Calculated properties

## Al6Ge5 [R-3c], gap: HSE06, wavelength: 193, period: 100, width: 30, height: 300
r2SCAN with the gap of HSE06, with independent particles results
refractive index n of the film at 193 nm: 0.62
extinction coefficient κ of the film at a wavelength of 193 nm: 2.55

## Ti3Fe5P4 [Pm], (100) surface
r2SCAN results
γ_surf: 2.1 J/m^2

## BaPo [No. 225]
r2SCAN results
r2SCAN-BTE κl ∥ a at 300 K: 5.60 W m⁻¹ K⁻¹
lattice thermal conductivity along the b axis at 300 K (BTE, r2SCAN): 5.60 W m⁻¹ K⁻¹
c-axis lattice thermal conductivity at 300 K from the Boltzmann transport equation with r2SCAN: 5.60 W m⁻¹ K⁻¹
mean free path above which phonons carry half of the heat at 300 K (Boltzmann transport, r²SCAN): 31.3 nm
average LTC at 300 K excluding isotope scattering, from r2SCAN Boltzmann transport calculations: 5.61 W m⁻¹ K⁻¹
four-phonon contribution to the total scattering rate of heat-carrying phonons at 300 K (BTE, r2SCAN): 18.7 %

## D022 VAl3 [I4/mmm]
r2SCAN results
spin polarization of the current (negative for minority spin): 0.00 %
ωp,min over all directions: 1.12 eV
maximum plasma frequency over all directions: 1.33 eV
ρ0λ: 90.0 10⁻¹⁶ Ω m²
resistivity times electron mean free path along the axis where the product is smallest: 65.2 10⁻¹⁶ Ω m²
resistivity times electron mean free path along the axis where the product is largest: 111.2 10⁻¹⁶ Ω m²

## Hf-Ti-Al compound HfTi2Al5 [No. 139]
r2SCAN results
G: 86 GPa
Young's modulus (Y): 207 GPa

## antifluorite Li2Te
HSE06, on the structure from r2SCAN+rVV10, of the electrons alone, at long wavelengths results
birefringence Δn calculated with HSE06: 0.000
HSE06 refractive index: 2.154

## Ta4Nb4Re [C2/m]
r2SCAN results
formation enthalpy: -0.1 eV atom⁻¹

## CsAsF4 [P21]
r2SCAN results
mean atomic volume: 21 Å^3/atom
measured: volume 21.10 Å³/atom (diffraction)

## vanadium oxide V3O7 [No. 15]
r2SCAN+U results
formation enthalpy: -2.3 eV atom⁻¹
measured: formation enthalpy -2327.9 kJ/mol (298 K)

## bcc Fe (411) [No. 229]
r2SCAN results
workfunction: 3.8 eV
measured: Fe (bcc, Im-3m): work function 4.68 eV (He I UPS)

## GeAs4Te7 (10-14) [No. 164]
r2SCAN+D4 results
γ_surf: 0.3 J/m^2

## Mg4SiS6 [No. 9]
Boltzmann transport at a constant relaxation time (r2SCAN's bands fitted to HSE06's, with spin-orbit coupling) results
maximum n-type power factor at 600 K (τ = 10 fs): 6.8 μW/(cm K²)
n-type PF_max (best axis, 600 K, τ = 10 fs): 7.1 μW/(cm K²)
power factor S²σ at optimal hole doping at 600 K for a relaxation time of 10 fs: 23.9 μW/(cm K²)
maximum p-type power factor along the best axis at 600 K (τ = 10 fs): 49.6 μW/(cm K²)
conductivity effective mass m*c at 600 K for a hole concentration of 10²¹ cm⁻³: 1.66 m_0
CRTA Seebeck coefficient α at a p-type doping level of 10²¹ cm⁻³ and 600 K: 111.1 μV K⁻¹

## Cd2Si2BiAs3 [No. 5]
r2SCAN results
r2SCAN-BTE κl ∥ a at 300 K: 3.43 W m⁻¹ K⁻¹
lattice thermal conductivity along the b axis at 300 K (BTE, r2SCAN): 3.25 W m⁻¹ K⁻¹
c-axis lattice thermal conductivity at 300 K from the Boltzmann transport equation with r2SCAN: 3.95 W m⁻¹ K⁻¹
mean free path above which phonons carry half of the heat at 300 K (Boltzmann transport, r²SCAN): 153.7 nm
average LTC at 300 K excluding isotope scattering, from r2SCAN Boltzmann transport calculations: 3.57 W m⁻¹ K⁻¹
four-phonon contribution to the total scattering rate of heat-carrying phonons at 300 K (BTE, r2SCAN): 14.3 %

## copper niobium telluride CuNbTe2 [No. 11]
r2SCAN results
second-largest principal plasma energy ħω_p as a fraction of the largest: 0.84
planar-surface αs: 60 %
visible light transmittance of a film 200 nm thick: 0.00 %
−ε′/ε″ (555 nm): 0.00
optical reflectivity at a wavelength of 555 nm: 42 %
polarised reflectance contrast ΔR at 555 nm: 8 points

## molybdenum boride MoB3 [No. 166], (10-14) surface plane
r2SCAN results
γ_surf: 3.2 J/m^2

## Zn2Te3O8 [C2/c], (001) surface
r2SCAN results
γ_surf: 0.4 J/m^2